Computed values

At the GGA-PBEsol level, zinc-blende AlAs (space group F-43m) shows a volume of 22.8 Å³/atom. When it is measured, the volume is 22.67 Å³/atom (diffraction).
According to HSE, NbV2 (space group Fd-3m) has a volume of 14.8 Å³/atom.
According to PET-OMAD-S (machine-learned potential), HNSr (space group I4mm) (remark: without LO-TO splitting) has a highest zone-center phonon frequency of 3227 cm-1.
According to GGA-PBEsol, GaO (space group Imm2) has a mean electronic relative permittivity of 4.571 and a long-wavelength refractive index (mean over directions) of 2.138.
According to GGA-PBEsol, AgSr2Br5 (space group C2/c) has an elastic Debye temperature of 161.2 K.
At the PET-OMat-S (machine-learned potential) level, CaSeTeY (space group R3m) shows a formation energy of -1.67 eV/atom.
According to PET-OMat-S (machine-learned potential), Bi2K2PbSn (space group P3m1) has a formation energy of -0.24 eV/atom.
According to SCAN+rVV10, BrCs (space group P63/mmc) (started as wurtzite) has a volume of 58.8 Å³/atom.
At the HSE level, AuCa2CuP2 (space group P-6m2) (+1% biaxial strain in the (10-10) plane, other dimensions held) shows a lowest optical phonon at the zone centre (negative if imaginary) of 73.69 cm⁻¹.
At the HSE12s level, N3Sc2Zr (space group Immm) shows a volume of 11.4 Å³/atom.
According to PET-OMat-S (machine-learned potential), Al2BGaSb4 (space group R3m) has a shear modulus (Hill average) of 30.05 GPa, a Young's modulus (Hill average) of 75.94 GPa, an elastic constant C11 of 93.21 GPa, an elastic constant C12 of 32.90 GPa, an elastic constant C13 of 29.33 GPa and an elastic constant C33 of 113.4 GPa.
At the GGA-PBEsol level, AgGe2InO6 (space group R3) shows an elastic constant C33 of 237.9 GPa, an elastic constant C44 of 67.00 GPa, a Poisson's ratio (Hill average) of 0.293, a longitudinal speed of sound in a polycrystal of 6.118 km/s, a transverse speed of sound in a polycrystal of 3.308 km/s and an elastic Debye temperature of 500.8 K.
According to GGA-PBEsol, YZr3 (space group P63/mmc) has a resistivity from phonons at 300 K (in the basal plane) of 44.45 μΩ cm, a resistivity from phonons at 300 K (along c) of 59.01 μΩ cm, an electron-phonon coupling constant λ of 0.453 and an electrons' mean free path at 300 K of 5.201 nm.
At the GGA-PBEsol level, GeSi (space group Fmmm) shows a volume of 22.5 Å³/atom.
According to WC, ZnTl2SiP4 (space group I-42m) has an elastic Debye temperature of 286.2 K.
At the PET-OMat-S (machine-learned potential) level, stannite Cu2HgSiTe4 shows a formation energy of -0.12 eV/atom.